Computed values

crystal & symmetry & case & theory & remark & result & experiment \\
\hline
HfGe$_{2}$SiO$_{8}$ & Cmmm & ε = +3.6% along [010], all other strain components zero & DFT (PBE) & - & hole eff. mass (directional harmonic avg.) 1.941 mₑ & - \\
KLaHf$_{2}$O$_{6}$ & I$\bar{4}$2m & -1.5% axial strain in the [001] direction & DFT (PBEsol) & - & unit-cell edge length a 5.713 Å; c-axis length 8.198 Å; mass per unit volume 7.833 g/cc; mean distance to the closest neighbouring atom 2.167 Å; d$_{min}$(K–first shell) 2.719 Å; maximum first-shell bond length around potassium 3.516 Å & - \\
TaCoCu & Imma & - & r2SCAN+rVV10 & - & mean density of states in a window of roughly ±0.2 eV centred on E$_{F}$ 1.150 states/eV per atom & - \\
BaPbSn$_{2}$O$_{6}$ & I$\bar{4}$2m & (001) biaxial strain, ε = +3% & DFT (PBE) & - & calculated direct band gap 0.944 eV & - \\
HfZrTaNbS$_{8}$ & P2/m & - & PBE+D3(BJ) & - & calculated band-gap energy 0.00 eV & - \\
SrTiO3 & P63/mmc & - & PET-MAD-S 1.6 (machine-learned potential) & - & atomic volume 12.3 Å³ per atom & SrTiO3 (Pm-3m): volume 11.91 Å³/atom (diffraction) \\
Y$_{3}$AlN$_{4}$ & Pm & - & r2SCAN meta-GGA & - & calculated band-gap energy 2.21 eV & - \\
Ba3Zr2S4Te3 & I4mm & - & DFT (PBE) & - & atomic volume 32.4 Å³ per atom & - \\
BiInTa$_{2}$Se$_{8}$ & P2 & under 1 GPa pressure & optB88-vdW & - & atomic volume 25.8 Å³ per atom & - \\
Mo$_{4}$Se$_{3}$Te$_{5}$ & Pm & +1% axial strain in the [010] direction & rVV10 & - & atomic volume 24.8 Å³ per atom & - \\
LiAgCr2O4 & P63/mmc & - & r2SCAN meta-GGA & - & magnetization M 0.75 Bohr magnetons per atom & - \\
Ta3VS10 & Pm & - & revPBE & - & atomic volume 23.9 Å³ per atom & - \\
KSrVO$_{4}$ & Pnma & (100) biaxial strain, ε = +3% & DFT (PBE) & - & atomic volume 16.8 Å³ per atom & unstrained KSrVO4 (Pnma): volume 15.30 Å³/atom (diffraction) \\
ScTaReZn & F-43m & - & DFT (PBEsol) & - & atomic volume 16.3 Å³ per atom & - \\
Y$_{2}$Fe$_{2}$AlSb & Amm2 & - & SevenNet-l3i5 (machine-learned potential) & - & shear modulus (VRH average) 39.04 GPa; Young's modulus (Voigt–Reuss–Hill average) 102.2 GPa; Poisson's ratio (Hill) 0.309; polycrystalline longitudinal sound velocity 4.879 km/s; polycrystalline transverse sound velocity 2.566 km/s; Debye temperature from elastic constants 312.4 K & - \\
SrSc$_{2}$NbO$_{6}$ & R32 & under 3 GPa pressure & BLYP & - & N(E$_{F}$) 0.601 states/eV per atom & - \\
Fe$_{3}$Co$_{4}$Ni & Amm2 & - & DFT (PBEsol) & - & formation energy per atom 0.06 eV atom⁻¹ & - \\
BiSbSeTe$_{2}$ & C2/m & C2/m configuration, 67% heteroatomic pairs & revPBE & doubtful: it includes the strain energy of another functional's geometry & total energy minus that of the C2/m configuration in which 56% of pairs are unlike 0.233 meV per atom & - \\
ScGe$_{2}$SbSe$_{5}$ & P3m1 & +3% axial strain in the [1$\bar{1}$00] direction & DFT-LDA & - & atomic volume 23.3 Å³ per atom & - \\
zinc-blende GaP & - & - & GFN1-xTB (tight binding) & - & shear modulus (VRH average) 39.62 GPa; Young's modulus (Voigt–Reuss–Hill average) 99.69 GPa; C$_{11}$ 105.7 GPa; C$_{12}$ 50.20 GPa; C$_{44}$ 50.31 GPa; Poisson's ratio (Hill) 0.258 & shear modulus 55.3 GPa (isotropic average of measured elastic constants), Young's modulus 140 GPa, C11 140.5 GPa (zinc blende, 300 K), C12 62.5 GPa (cubic, single crystal), C44 70.47 GPa (single crystal, 300 K), Poisson's ratio 0.244 (isotropic average of measured elastic constants) \\
MoS$_{2}$ & - & nanosheet & GFN1-xTB (tight binding) & without LO-TO splitting & highest Γ-point phonon frequency 410 cm⁻¹ & - \\
Pd$_{2}$CuSn & P3m1 & - & DFT (PBE) & - & formation energy per atom 0.02 eV atom⁻¹ & - \\
AgCu$_{2}$In & P3m1 & - & MACE-MPA-0 (machine-learned potential) & - & formation energy per atom 0.19 eV atom⁻¹ & - \\
HfTiO$_{4}$ & C2/m & C2/m configuration, 75% heteroatomic pairs & DFT (PBE) & - & mass per unit volume 6.168 g/cc; mean distance to the closest neighbouring atom 1.982 Å; unit-cell edge length a 10.90 Å; cell parameter along the b axis 3.926 Å; c-axis length 7.830 Å; angle β between the conventional lattice vectors a and c 111.1 ° & HfTiO4 (Pbcn): density 7.21 g/cm³ \\